Simulation summary

Crystal, Space group, Case, measured, Functional, Remark, Result
PdMoGe, P-62m, -, -, DFT-PBEsol, -, theoretical band gap 0.00 eV
Zn6Cd2SeS5Te2, Cmm2, -, -, HSE06@PBE, -, theoretical band gap 1.67 eV
Na2S (sodium monosulfide), P63/mmc, -, Na2S (Fm-3m): volume 23.39 Å³/atom (diffraction), MACE-MPA-0 (machine-learned potential), -, volume 20.9 Å³ per atom
Cu2ZnGeSe4, I-4, -, Cu2ZnGeSe4 (I-42m): volume 21.73 Å³/atom (diffraction), CHGNet 0.3.0 (machine-learned potential), -, volume 22.6 Å³ per atom
InAg, Pm-3m, -, -, AM05, doubtful: it includes the strain energy of another functional's geometry, energy relative to the P4mm structure 27.86 meV/atom
Zn4SSe2Te, P3m1, -, -, Stillinger-Weber (force field), -, elastic constant C44 27.76 GPa; Poisson's ratio (Hill average) 0.321; longitudinal speed of sound in a polycrystal 5.069 km/s; transverse speed of sound in a polycrystal 2.604 km/s; elastic Debye temperature 302.4 K
Ti2LaKO6, I-42m, -, -, DFT-PBEsol, doubtful, hole mass (harmonic mean over directions) 1.169 m_e
ReMgSr2O6, Fm-3m, -, -, DFT-PBE, doubtful, largest spin moment on one atom 0.418 μB
Hf2SiGe3N8, Cm, -, -, AM05, -, volume 11.0 Å³ per atom
Al2PAs, R3m, -, -, PET-MAD-S 1.6 (machine-learned potential), -, bulk modulus 73 GPa
SrEuTi2O6, I-42m, -, -, DFT (LDA), -, density 6.337 g/cm³; mean distance to the nearest neighbour 2.050 Å; lattice constant a 5.394 Å; lattice constant c 7.769 Å; mean distance from the Sr site to its 12 nearest neighbours 2.722 Å
Al2TiYO6, I-42m, using the YLuAl2O6 cell parameters, -, rVV10+U, -, magnetic moment 0.10 μB per atom